First-principles data

[r²SCAN] Na11Bi4 [Pm-3m]: volume per atom = 29.1 Å³/atom
[r²SCAN] Zr3Te [I-4, #82]: volume per atom = 23.0 Å³/atom
[r²SCAN+U+rVV10] CrVO4 [Cc]: volume per atom = 9.9 Å³/atom; vs experiment: CrVO4 (Cmcm): volume = 11.38 Å³/atom (diffraction)
[r²SCAN+U] CoCuRbF7 [Pc, #7]: formation enthalpy = -2.18 eV atom⁻¹
[r²SCAN+U] VCoO3 [P-1, #2]: crystallographic density Dx = 5.20 g/cm^3
[r²SCAN+D4] SbAsO3 [P21/c, #14]: magnetic moment = 0.00 μB/atom
[HSE06] InAuBa2O6 [Fm-3m, #225]: calculated minimum vertical gap between the valence and conduction bands = 1.27 eV
[r²SCAN] GaZnSc [P63mc, #186]: modulus of elasticity in shear = 73.7 GPa, Young's modulus E = 174 GPa
[PBE] cubic Laves phase Co2Hf: crystallographic density Dx = 12.06 g/cm^3, formation energy with respect to competing phases = -58 meV/atom, cohesive energy (E_coh) = 5.85 eV atom⁻¹, electronic density of states at the Fermi level N(EF) = 1.40 per eV per atom
[r²SCAN] CoLaGe3 [I4mm, #107]: modulus of elasticity in shear = 59 GPa, Young's modulus E = 149 GPa
[r²SCAN] Zr2SiO6 [C2/c, #15]: crystallographic density Dx = 5.36 g/cm^3, formation energy with respect to competing phases = 76 meV/atom, cohesive energy (E_coh) = 7.13 eV atom⁻¹
[PBE] Ca2Tl2Se3 [R-3m, #166]: calculated bandgap energy = 1.44 eV
[r²SCAN] Pd3Na2S4 [Immm, #71]: crystallographic density Dx = 4.90 g/cm^3, formation energy with respect to competing phases = -8 meV/atom, cohesive energy (E_coh) = 3.69 eV atom⁻¹
[HSEsol] Ga2NaRbTe4 [C222, #21]: formation enthalpy = -0.67 eV atom⁻¹
[r²SCAN] Zn3WN4 [P-43m]: crystallographic density Dx = 7.47 g/cm^3, cohesive energy (E_coh) = 4.33 eV atom⁻¹
[an independent-particle absorption spectrum (r²SCAN+rVV10, shifted to HSE06's gap)] NbAg3Se4 [P-43m, #215], gap: HSE06, wavelength: 589, thickness: 500: calculated absorption onset offset E_onset − Eg = 0.47 eV, polarization anisotropy of the absorption onset = 0.00 eV, absorption coefficient at 589 nm = 0.00 per μm, theoretical maximum solar cell efficiency for a film 500 nm thick = 7.9 %, n at 589 nm = 2.77, birefringence value (Δn) at λ = 589 nm = 0.000
[r²SCAN] Tl3NaS4 [I422, #97]: formation enthalpy = -0.48 eV atom⁻¹
[r²SCAN+U] W3Fe3O8 [C2, #5] (remark: the magnetic order is undecided): magnetic moment = 0.00 μB/atom
[PBE] ZrRb2I6 [Fm-3m, #225]: formation enthalpy = -1.22 eV atom⁻¹
[PBEsol+DMFT at 600 K] h-MnLiBO3, double counting: following, kelvin: 600: magnetic-ion share of the DMFT DOS at the gap edge where that share is smaller (0 if gapless or if a wide band sets the gap) = 0.0 %, mean long-time local moment on manganese in dynamical mean-field theory = 4.8 Bohr magnetons
[r²SCAN] RbCsCl2 [Fm-3m, #225]: electronic dielectric permittivity εel (r2SCAN meta-GGA) = 2.68
[r²SCAN] GdGa [Cmcm]: formation enthalpy = -0.70 eV atom⁻¹
[TASK] HfYF7 [P21, #4]: calculated offset of the lowest direct gap above the band gap from the TASK meta-GGA = 0.00 eV
[PBE] VMn2Cl6 [P-31m, #162]: magnetic moment = 0.78 μB/atom